Formula  Space group  System  Theory  Result  experiment
antifluorite Mg$_2$Sn  -  1 GPa  PBEsol  near-Fermi-level density of states (DOS, window half-width ≈ 0.2 eV) 0.075 states/eV per atom  -
TaMoSTe$_3$  #156  -1.2% uniaxial strain parallel to [1$\bar{1}$00]  optB88-vdW  near-Fermi-level density of states (DOS, window half-width ≈ 0.2 eV) 0.585 states/eV per atom; E$_{strain}$ 1.387 meV atom⁻¹; uniaxial stress (+ tensile, − compressive) -1.454 GPa  -
FePd  #166  -  PBE  near-Fermi-level density of states (DOS, window half-width ≈ 0.2 eV) 0.841 states/eV per atom; mean Fermi speed 3.894 10⁵ m/s; spin polarisation near the Fermi level -67.93 %; highest spin magnetic moment among all atomic sites 2.929 μB  FePd (CuAuI type, P4/mmm): ordered moment 2.85 μB (for Fe)
B2 YZn  -  -  LDA  near-Fermi-level density of states (DOS, window half-width ≈ 0.2 eV) 1.165 states/eV per atom; mean Fermi speed 2.769 10⁵ m/s; arithmetic mean of the Voigt and Reuss shear moduli 35.32 GPa; VRH Young's modulus 90.99 GPa; second-order elastic constant C$_{11}$ 102.7 GPa; second-order elastic constant C$_{12}$ 55.98 GPa  C11 99.7 GPa (single crystal, single-crystal measurement), C12 46.5 GPa (single crystal, single-crystal measurement)